Calculated properties

Crystal	Symmetry	Case	Method	Remark	Result	lab value
hexagonal Ti2Al3C4	P63/mmc, #194	+1% biaxial strain in the (11-20) plane, other dimensions held	PBE	-	D(E) averaged from about 0.4 eV below to about 0.4 eV above EF 0.168 states/eV per atom; strain energy 2.910 meV atom⁻¹; average in-plane stress (tensile positive) 4.283 GPa	-
hexagonal TaP	P-6m2, #187	-	PBEsol	-	elastic-constant Debye temperature TD 454.1 K	-
tetragonal PbI2	P42/mnm, #136	-	PBE0@PBE	-	computed minimum direct band gap 3.522 eV	PbI2 (hexagonal, P-3m1): band gap = 2.32 eV (298 K)
CaMgAsBr	Pmm2	-	PBEsol	-	computed band gap 0.99 eV	-
cubic LaAlO3	Pm-3m	at 12 GPa	PBEsol+D3	-	cell volume per atom 10.1 Å³/atom	LaAlO3 (Pm-3m) at ambient pressure: volume = 11.08 Å³/atom (diffraction)
In2B3N3As2	R3m	at 6 GPa	r²SCAN+rVV10	-	cell parameter a 2.964 Å; unit cell dimension c 47.78 Å; mass density 6.221 g/cm³; nearest-neighbor distance averaged over all atoms 1.804 Å; shortest B–X distance (X in the first shell) 1.496 Å; distance from boron to the furthest atom in its first coordination sphere 1.788 Å	-
trigonal LaYO3	P3m1, #156	-2% uniaxial strain along [0001]	PBEsol	doubtful	harmonic average of the effective mass of holes over crystal directions 3.342 m0	-
triclinic HfMoPt8	P-1, #2	+1.2% uniaxial strain along [001]	PET-MAD-S 1.6 (machine-learned potential)	-	cell volume per atom 15.8 Å³/atom	-